- Ba<sub>2</sub>Co<sub>3</sub>IrAs<sub>4</sub> (C222): PBEsol (remark: doubtful: it relaxed to a cell whose proportions differ from the given one's by over 8%) energy of mixing from BaIr2As2 and BaCo2As2 in the I4/mmm structure 0.519 meV/atom, Poisson's ratio (Hill average) 0.277, longitudinal speed of sound in a polycrystal 4.215 km/s, transverse speed of sound in a polycrystal 2.342 km/s, elastic Debye temperature 289.7 K; vs lab value: BaCo1.5Ir0.5As2 (alloy, I4/mmm): Debye temperature 297 K (calorimetric, T^3 term of relaxation heat capacity)